| compound | space group | case | functional | remark | result | lab value |
|---|---|---|---|---|---|---|
| TlBiSe2 | R-3m | at 1.5 GPa | r²SCAN | - | volume per atom 29 Å3/atom | - |
| cubic CdFH | F$\bar{4}$3m, No. 216 | - | PET-OMat-S (machine-learned potential) | - | lowest Γ-point phonon frequency excluding acoustic modes (imaginary reported as negative) 206.3 cm-1 | - |
| orthorhombic GeO$_{6}$Si$_{2}$ | C222, No. 21 | -0.5% strain applied along the [001] axis | PET-OMat-S (machine-learned potential) | - | volume per atom 15 Å3/atom | - |
| tetragonal ordered Cd$_{0.5}$Zn$_{0.5}$Te | P$\bar{4}$m2, No. 115 | +2.4% isotropic strain within the (110) plane | GGA-PBEsol | - | electron band mass 0.06 m₀ | - |
| orthorhombic CdGeO$_{2}$ | Pnma, No. 62 | - | DFT-LDA | doubtful: it includes the strain energy of another functional's geometry | ΔH$_{f}$ -1.2 eV/atom | - |
| hexagonal Ba$_{2}$FeTe$_{3}$ | P$\bar{6}$, No. 174 | - | GGA-PBEsol | - | ΔH$_{f}$ -0.6 eV/atom | - |
| fluorite-type Al$_{2}$Cu | Fm$\bar{3}$m, No. 225 | - | SevenNet-0 (machine-learned potential) | - | volume per atom 16 Å3/atom | Al2Cu (I4/mcm): volume = 14.96 Å³/atom (diffraction) |
| monoclinic MoTaW$_{2}$ | P2/m, No. 10 | +0.75% isotropic strain within the (001) plane | GGA-PBEsol | - | volume per atom 16 Å3/atom | - |
| hexagonal MoReSe$_{4}$ | P$\bar{6}$m2, No. 187 | - | r2SCAN+rVV10 | - | density of states within about 0.2 eV of the Fermi energy 0.392 states/eV per atom; spin polarization near the Fermi level 60.20 %; highest spin magnetic moment among all atomic sites 0.812 μ_B | - |
| rhombohedral CN$_{4}$Ti$_{4}$V | R3m, No. 160 | - | MACE-MPA-0 (machine-learned potential) | - | lowest Γ-point phonon frequency excluding acoustic modes (imaginary reported as negative) 113.7 cm-1 | - |
| cubic LaNaNbO$_{6}$Ti | F$\bar{4}$3m, No. 216 | - | GGA-PBE | - | density of states within about 0.2 eV of the Fermi energy 0.213 states/eV per atom | - |
| cubic Cl$_{8}$Li$_{6}$Ni | Fm$\bar{3}$m, No. 225 | - | SevenNet-0 (machine-learned potential) | - | ΔH$_{f}$ -1.6 eV/atom | - |